Simulation summary

| crystal | symmetry | observed | method | remark | result |
|---|---|---|---|---|---|
| cubic KMgBO3 | P213, no. 198 | - | DFT-r2SCAN | - | optical permittivity ε_opt 2.37; ionic contribution to the dielectric constant 3.50; RI 1.54; refractive index anisotropy (Δn) 0.000; optical reflectivity at photon energies below Eg 0.045; electronic dipole polarizability 5.93 Å³ per formula unit |
| rhombohedral Ba2BiTaO6 | R-3, no. 148 | - | DFT-r2SCAN | - | optical permittivity ε_opt 5.13; ionic contribution to the dielectric constant 111; RI 2.27; refractive index anisotropy (Δn) 0.021; optical reflectivity at photon energies below Eg 0.150; electronic dipole polarizability 21.8 Å³ per formula unit |
| orthorhombic Ca2GeSe3 | Immm, no. 71 | - | r²SCAN and r²SCAN+rVV10 | has imaginary modes | optical permittivity ε_opt 9.30; RI 3.05; refractive index anisotropy (Δn) 0.824; optical reflectivity at photon energies below Eg 0.256; electronic dipole polarizability 26.0 Å³ per formula unit; highest infrared-active longitudinal optical mode frequency 256 1/cm |
| trigonal SrMg5P4 | P-3m1, no. 164 | - | DFT-HSE06 | - | optical permittivity ε_opt 7.34; RI 2.71; refractive index anisotropy (Δn) 0.068; optical reflectivity at photon energies below Eg 0.212; electronic dipole polarizability 34.5 Å³ per formula unit |
| cubic Ni3Sb4O6F6 | I-43m, no. 217 | - | DFT-HSE06 | - | optical permittivity ε_opt 3.46; RI 1.86; refractive index anisotropy (Δn) 0.000; optical reflectivity at photon energies below Eg 0.090; electronic dipole polarizability 28.6 Å³ per formula unit |
| monoclinic CaAsS3 | P21/c, no. 14 | - | DFT-HSE06 | - | optical permittivity ε_opt 5.17; RI 2.27; refractive index anisotropy (Δn) 0.054; optical reflectivity at photon energies below Eg 0.151; electronic dipole polarizability 16.3 Å³ per formula unit |
| monoclinic TlBiP2S6 | P21, no. 4 | - | DFT-HSE06 | - | optical permittivity ε_opt 6.26; RI 2.50; refractive index anisotropy (Δn) 0.072; optical reflectivity at photon energies below Eg 0.184; electronic dipole polarizability 38.0 Å³ per formula unit |
| orthorhombic magnesium ditantalate (MgTa2O6) | Pbcn, no. 60 | MgTa2O6 (P42/mnm): refractive index 2.07 (in the basal plane, direct focusing in a polarizing microscope) | DFT-r2SCAN | - | optical permittivity ε_opt 4.19; ionic contribution to the dielectric constant 13.4; RI 2.05; refractive index anisotropy (Δn) 0.168; optical reflectivity at photon energies below Eg 0.118; electronic dipole polarizability 12.6 Å³ per formula unit |
| monoclinic Sb4O5Cl2 | P21/c, no. 14 | - | DFT-HSE06 | - | optical permittivity ε_opt 4.55; RI 2.13; refractive index anisotropy (Δn) 0.097; optical reflectivity at photon energies below Eg 0.131; electronic dipole polarizability 27.5 Å³ per formula unit |
| sillenite-type Bi12TiO20 | - | refractive index 2.56 | DFT-HSE06 | - | optical permittivity ε_opt 5.41; RI 2.33; refractive index anisotropy (Δn) 0.000; optical reflectivity at photon energies below Eg 0.159; electronic dipole polarizability 75.7 Å³ per formula unit |
| cubic cesium silicofluoride (Cs2SiF6) | Fm-3m, no. 225 | refractive index 1.391 (cubic, at 589 nm) | DFT-HSE06 | - | optical permittivity ε_opt 1.94; RI 1.39; refractive index anisotropy (Δn) 0.000; optical reflectivity at photon energies below Eg 0.027; electronic dipole polarizability 9.99 Å³ per formula unit |
| rhombohedral rubidium iodate (RbIO3) | R3m, no. 160 | - | DFT-HSE06 | - | optical permittivity ε_opt 3.17; RI 1.78; refractive index anisotropy (Δn) 0.129; optical reflectivity at photon energies below Eg 0.079; electronic dipole polarizability 9.38 Å³ per formula unit |
| trigonal CdZn3O4 | P3m1, no. 156 | - | DFT-r2SCAN | - | optical permittivity ε_opt 5.27; ionic contribution to the dielectric constant 5.11; RI 2.30; refractive index anisotropy (Δn) 0.058; optical reflectivity at photon energies below Eg 0.155; electronic dipole polarizability 14.4 Å³ per formula unit |
| tetragonal Ba5Hf4S13 | I4/mmm, no. 139 | - | DFT-HSE06 | - | optical permittivity ε_opt 6.69; RI 2.59; refractive index anisotropy (Δn) 0.063; optical reflectivity at photon energies below Eg 0.196; electronic dipole polarizability 87.5 Å³ per formula unit |
| RbVF3 | Pm-3m | - | r²SCAN+U and HSE06 | - | optical permittivity ε_opt 2.35; ionic contribution to the dielectric constant 3.19; RI 1.53; refractive index anisotropy (Δn) 0.000; optical reflectivity at photon energies below Eg 0.044; electronic dipole polarizability 5.43 Å³ per formula unit |
| monoclinic HfMoO4 | C2/m, no. 12 | - | r²SCAN+U and HSE06 | - | optical permittivity ε_opt 5.34; ionic contribution to the dielectric constant 21.4; RI 2.31; refractive index anisotropy (Δn) 0.417; optical reflectivity at photon energies below Eg 0.157; electronic dipole polarizability 10.3 Å³ per formula unit |
| trigonal AgZnInF6 | P-31c, no. 163 | - | DFT-HSE06 | - | optical permittivity ε_opt 2.28; RI 1.51; refractive index anisotropy (Δn) 0.041; optical reflectivity at photon energies below Eg 0.041; electronic dipole polarizability 9.35 Å³ per formula unit |
| Ta2Rh2GaSb | I-42d | - | DFT-HSE06 | - | optical permittivity ε_opt 17.1; RI 4.14; refractive index anisotropy (Δn) 0.002; optical reflectivity at photon energies below Eg 0.373; electronic dipole polarizability 22.3 Å³ per formula unit |
| YSi3N5 | P212121 | - | DFT-r2SCAN | - | optical permittivity ε_opt 4.81; ionic contribution to the dielectric constant 10.0; RI 2.19; refractive index anisotropy (Δn) 0.010; optical reflectivity at photon energies below Eg 0.140; electronic dipole polarizability 13.6 Å³ per formula unit |
| hexagonal In2BP3O12 | P63/m, no. 176 | - | DFT-HSE06 | - | optical permittivity ε_opt 2.65; RI 1.63; refractive index anisotropy (Δn) 0.014; optical reflectivity at photon energies below Eg 0.057; electronic dipole polarizability 19.3 Å³ per formula unit |
| orthorhombic silver sulfocyanide | - | - | DFT-HSE06 | - | optical permittivity ε_opt 3.46; RI 1.86; refractive index anisotropy (Δn) 0.228; optical reflectivity at photon energies below Eg 0.090; electronic dipole polarizability 8.70 Å³ per formula unit |
| orthorhombic SrYCuTe2Se | Cmcm, no. 63 | - | r²SCAN and r²SCAN+rVV10 | - | optical permittivity ε_opt 8.06; ionic contribution to the dielectric constant 7.14; RI 2.84; refractive index anisotropy (Δn) 0.112; optical reflectivity at photon energies below Eg 0.229; electronic dipole polarizability 27.3 Å³ per formula unit |
| orthorhombic tellurium(IV) oxide (TeO2) | Fdd2, no. 43 | TeO2 (alpha, tetragonal paratellurite, P41212): electronic permittivity 5.38 (single crystal, along c, 300 K, FT-IR reflectance); TeO2 (phase not stated): refractive index 2.26 (single crystal, at 630 nm, anomalous Bragg diffraction geometry); TeO2 (tellurite, Pbca): size of the birefringence 0.35 (single crystal, at 671 nm) | DFT-r2SCAN | - | optical permittivity ε_opt 4.40; ionic contribution to the dielectric constant 12.9; RI 2.10; refractive index anisotropy (Δn) 0.440; optical reflectivity at photon energies below Eg 0.125; electronic dipole polarizability 6.08 Å³ per formula unit |
| rhombohedral ZrSb(PO4)3 | R3c, no. 161 | - | DFT-r2SCAN | has imaginary modes | optical permittivity ε_opt 2.77; RI 1.67; refractive index anisotropy (Δn) 0.026; optical reflectivity at photon energies below Eg 0.062; electronic dipole polarizability 21.7 Å³ per formula unit; highest infrared-active longitudinal optical mode frequency 1277 1/cm |
| orthorhombic SrPbGeO4 | P212121, no. 19 | - | DFT-HSE06 | - | optical permittivity ε_opt 3.79; RI 1.95; refractive index anisotropy (Δn) 0.034; optical reflectivity at photon energies below Eg 0.103; electronic dipole polarizability 12.6 Å³ per formula unit |
| tetragonal vanadyl molybdate (VMoO5) | P4/n, no. 85 | - | DFT-HSE06 | - | optical permittivity ε_opt 4.28; RI 2.07; refractive index anisotropy (Δn) 0.122; optical reflectivity at photon energies below Eg 0.121; electronic dipole polarizability 11.0 Å³ per formula unit |
| monoclinic Y2MgCoO6 | P21/c, no. 14 | - | DFT-HSE06 | - | optical permittivity ε_opt 4.92; RI 2.22; refractive index anisotropy (Δn) 0.042; optical reflectivity at photon energies below Eg 0.143; electronic dipole polarizability 14.5 Å³ per formula unit |
| monoclinic BaY2Si3O10 | P21/m, no. 11 | - | DFT-r2SCAN | - | optical permittivity ε_opt 3.05; ionic contribution to the dielectric constant 6.97; RI 1.75; refractive index anisotropy (Δn) 0.026; optical reflectivity at photon energies below Eg 0.074; electronic dipole polarizability 21.1 Å³ per formula unit |
| VP2O7 | P21 | - | DFT-HSE06 | - | optical permittivity ε_opt 3.34; RI 1.83; refractive index anisotropy (Δn) 0.156; optical reflectivity at photon energies below Eg 0.086; electronic dipole polarizability 13.2 Å³ per formula unit |
| cubic Y3Bi5O12 | I-43m, no. 217 | - | DFT-r2SCAN | - | optical permittivity ε_opt 4.86; ionic contribution to the dielectric constant 13.3; RI 2.20; refractive index anisotropy (Δn) 0.000; optical reflectivity at photon energies below Eg 0.141; electronic dipole polarizability 44.5 Å³ per formula unit |
| Na2TiGeO5 | P4/nmm | - | DFT-r2SCAN | - | optical permittivity ε_opt 3.16; ionic contribution to the dielectric constant 7.52; RI 1.78; refractive index anisotropy (Δn) 0.155; optical reflectivity at photon energies below Eg 0.078; electronic dipole polarizability 11.3 Å³ per formula unit |
| orthorhombic BaAl4O7 | Pmn21, no. 31 | - | DFT-HSE06 | - | optical permittivity ε_opt 2.72; RI 1.65; refractive index anisotropy (Δn) 0.010; optical reflectivity at photon energies below Eg 0.060; electronic dipole polarizability 14.1 Å³ per formula unit |